DFT results

Q: What does rVV10 give for 1T-NbTe2 (under an applied pressure of 1 GPa)?
A: The volume is 27.2 Å³ per atom.
When NbTe2 (C2/m) at ambient pressure is measured, the volume is 26.20 Å³/atom (diffraction).

Task: estimate the DFT-r2SCAN result for In4NAs2Sb (I-4) (remark: without LO-TO splitting).
Answer: highest zone-center phonon frequency 459 cm⁻¹

Task: estimate the DFT-r2SCAN result for cristobalite-type BAsO4 (I-4) (ε_biax = +2.4% in the (110) plane, all other strains zero).
Answer: mean distance to the nearest neighbour 1.513 Å, shortest distance from O to its first shell of neighbours 1.476 Å and longest distance from O to its first shell of neighbours 1.476 Å

Task: estimate the DFT-HSE06 result for MgHg2Te3 (Imm2) (at 4 GPa).
Answer: calculated smallest direct gap 1.239 eV

Task: estimate the DFT-r2SCAN result for L12 VPt3 (under uniaxial strain of -2% in the [111] direction).
Answer: density of states within about 0.2 eV of the Fermi level 0.930 states/eV per atom, spin polarisation near the Fermi level 62.08 %, largest spin moment on one atom 1.721 μB, energy relative to the unstrained cell 7.019 meV/atom and uniaxial stress, positive in tension -7.732 GPa
In the lab, unstrained VPt3 (phase not stated) shows an ordered moment of 1 μB (for V, 1.7 K, atomically ordered).

Q: What does SCAN+rVV10 give for Nb6CN5 (P-31m)?
A: The density of states within about 0.4 eV of the Fermi level is 0.281 states/eV per atom.

Task: estimate the DFT-r2SCAN result for Na2KAt3 (P-3m1).
Answer: density 4.895 g/cm³, mean distance to the nearest neighbour 3.394 Å, lattice constant a 4.835 Å, lattice constant c 11.98 Å and mean distance from the Na site to its 6 nearest neighbours 3.359 Å

Q: What does Stillinger-Weber (force field) give for ordered HgS0.6Se0.4 (R3m) (remark: without LO-TO splitting)?
A: The highest zone-center phonon frequency is 343 cm⁻¹.